Calculated properties

CaTiSiO5 (C2/c) | HSE06, Reuss's bound, as under hydrostatic pressure | bulk modulus 130 GPa; vs expt.: bulk modulus = 131.4 GPa (titanite A2/a, isothermal, high-pressure A2/a phase, fit to data above 3.6 GPa, K' fixed at 4, high-pressure X-ray diffraction)
monoclinic Tl2Hg3Se4 (C2/c), structure from r2SCAN with the rVV10 vdW correction | LAK | calculated least direct gap 1.66 eV; vs expt.: optical gap = 1.57 eV (at an unstated temperature)
C15 ZrV2 | DFT (PBE) | spin moment of V 0.00 μB
cubic Co2FeSi (Fm-3m) | r2SCAN0 | energy of formation -0.50 eV/atom; vs expt.: formation enthalpy = -154 kJ/mol (powder, 298 K, high-temperature direct synthesis calorimetry)
triclinic barium zinc diphosphate (P-1) | hybrid DFT (HSE06) | lattice constant a 5.328 Å | lattice constant b 7.506 Å | lattice constant c 7.604 Å | cell angle α 102.76 degrees | cell angle β 93.07 degrees | cell angle γ 94.14 degrees
Ni3S4 (Fd-3m) | r2SCANh | net moment 0.00 μB/atom
cubic GaV4S8 | DFT (PBEsol) | lattice constant a 9.512 Å; vs expt.: a = 9.665 Å (295 K, synchrotron powder X-ray diffraction)
Ni3Ti-type TiPd3 | rev-vdW-DF2 | volume 14.8 Å³/atom; vs expt.: TiPd3 (Pm-3m): volume = 13.94 Å³/atom (diffraction)
schafarzikite (FeSb2O4) | PBE0 | calculated least direct gap 2.80 eV
orthorhombic silver(I) chromate (Pnma), single point on the r2SCAN geometry | G₀W₀@r2SCAN | calculated least direct gap 2.37 eV
cubic GdPd3 (Pm-3m) | vdW-DF3-opt2 | spin moment of Gd 6.93 μB
beta-CdTeO3 (Pnma), on the r2SCAN structure | G₀W₀@r2SCAN | calculated least direct gap 4.45 eV
Nb2C (Pnma) | hybrid DFT (HSE06) | lattice constant a 10.907 Å | lattice constant b 3.072 Å | lattice constant c 4.957 Å
B33 HfPt (Cmcm) | optB88-vdW | energy of formation -1.17 eV/atom; vs expt.: formation enthalpy = -226 kJ/mol (experimental value quoted from Gachon et al.)
rock-salt RbCl (Fm-3m) | rVV10 | calculated band gap 4.59 eV; vs expt.: band gap = 8.5 eV (NaCl structure)
monoclinic CsCdInTe3 (C2/c) | PBE0 | energy of formation -0.81 eV/atom
RbCuZrS3 (Cmcm) | r2SCAN+D3 | lattice constant a 3.744 Å | lattice constant b 14.507 Å | lattice constant c 9.780 Å; vs expt.: a = 3.76 Å (single crystal, 293 K, single-crystal X-ray diffraction, on the paper's own axes)
NaBaP3O9 (P212121) | HSE06+D3 | volume 13.7 Å³/atom; vs expt.: volume = 14.02 Å³/atom (diffraction)
B2 ZrRu (Pm-3m) | HSEsol | volume 16.8 Å³/atom; vs expt.: volume = 17.16 Å³/atom (diffraction)
Ta2AlC MAX phase | B3LYP | energy of formation -0.59 eV/atom
muriate of potash | PBE+D3 | highest phonon at Γ with LO-TO splitting 210 cm⁻¹ | LO phonon at Γ 210 cm⁻¹; vs expt.: zone-centre LO phonon = 212 cm⁻¹ (NaCl structure, electric-field-induced Raman)
T′-neodymium copper oxide | HSEsol (remark: the highest of several in any direction) | LO phonon at Γ 627 cm⁻¹
orthorhombic samarium orthochromite (Pnma) | DFT (PBE) | lattice constant a 5.577 Å | lattice constant b 7.677 Å | lattice constant c 5.362 Å; vs expt.: a = 5.501, b = 7.645, c = 5.368 Å (polycrystal, 295 K, powder X-ray diffraction, on the paper's own axes)
ε-tellurium(IV) iodide | DFT (r2SCAN) | cohesive energy 1.59 eV per atom